formula, space group, system, method, result, experimental value
AuRbTe, P6₃/mmc, -, PET-OMAD-S (machine-learned potential), bulk modulus 30 GPa, -
AlB2-type tantalum diboride, P6/mmm, -, LAK, density of states within about 0.2 eV of the Fermi level 0.329 states/eV per atom; mean Fermi velocity 9.084 10⁵ m/s, -
delafossite CuInO2, R-3m, at 1.5 GPa, PBE, lowest optical phonon at the zone centre (negative if imaginary) 122.8 cm⁻¹, -
NaCl (sodium chloride), -, -, r²SCAN, computed band gap 6.03 eV, band gap 8.75 eV
Ti2NbC2N, I4mm, -, r²SCAN, "resistivity times mean free path, ρλ (in the basal plane) 8.461 10⁻¹⁶ Ω m²; resistivity times mean free path, ρλ (along c) 11.38 10⁻¹⁶ Ω m²; Poisson's ratio (Hill average) 0.209; longitudinal speed of sound in a polycrystal 9.655 km/s; transverse speed of sound in a polycrystal 5.856 km/s; elastic Debye temperature 884.2 K", -
HgF2, Fm-3m, -, PBEsol, lattice constant a 5.548 Å; density 9.279 g/cm³; mean distance to the nearest neighbour 2.402 Å, a = 5.54 Å (fluorite type)
ordered Ga₀.₅Al₀.₅N, P3m1, -, PBEsol on HSE06 bands + spin-orbit coupling, electron mobility at 300 K (mean over directions) 1059 cm²/(V s); electron mobility at 300 K (in the basal plane) 1140 cm²/(V s); electron mobility at 300 K (along c) 896.5 cm²/(V s); hole mobility at 300 K (mean over directions) 40.74 cm²/(V s); hole mobility at 300 K (in the basal plane) 50.80 cm²/(V s); hole mobility at 300 K (along c) 20.61 cm²/(V s), "Ga0.5Al0.5N (alloy, P63mc): electron mobility 33.6 cm²/(V s) (film, doped, 1.4e+18 carriers per cm³, 295 K, Hall mobility, van der Pauw Hall effect), electron mobility 74 cm²/(V s) (film, 4.4e+18 carriers per cm³, n-type, Si-In co-doped); Ga0.5Al0.5N (alloy, wurtzite, P63mc): hole mobility 2.7 cm²/(V s) (film, 2.2e+17 carriers per cm³, p-type, Mg-doped, on AlN/sapphire template)"
LaSr, P4/mmm, -, PBEsol, bulk modulus 20 GPa, -